First-principles data

Cs2NaLaCl6 (P4/mmm), at 8 GPa; HSE06@PBE; calculated bandgap energy 5.26 eV
Ge3Si3N8 (P31c), +3% biaxial strain in the (0001) plane, other dimensions held; PBE0@PBE; calculated bandgap energy 5.04 eV
trigonal Mg3SSe2 (#156), uniaxial [11-20] strain of -1.5%, laterally clamped; revPBE; calculated bandgap energy 2.62 eV
Sn3S2Se4 (P-3m1), P-3m1 order with 17% unlike pairs; hybrid DFT (HSE06); calculated bandgap energy 1.39 eV
trigonal In3PAs2 (#156); AM05 (remark: doubtful: the gap is so narrow that the bands may be crossed or inverted); calculated bandgap energy 0.13 eV [expt.: In3PAs2 (alloy, F-43m): band gap = 0.7 eV (0 K, transmission edge and photoluminescence)]
tetragonal FeRbBr4 (#123); WC; calculated bandgap energy 0.26 eV
WVMo2Te8 (P3m1); rev-vdW-DF2; calculated bandgap energy 0.00 eV
grattarolaite (Fe3PO7); hybrid DFT (HSE06) (remark: not the ground state); calculated bandgap energy 3.24 eV
tetragonal lead titanate; DFT (PBE); calculated bandgap energy 1.98 eV
monoclinic ZnCdTe2 (#8), -3% (001) biaxial strain; optB88-vdW; calculated bandgap energy 0.85 eV
tetragonal PbInSe2 (#123); DFT (PBEsol); calculated bandgap energy 0.00 eV
BiCl3 (Pm-3m), -1% biaxial strain in the (001) plane; GLLB-SC; calculated bandgap energy 2.10 eV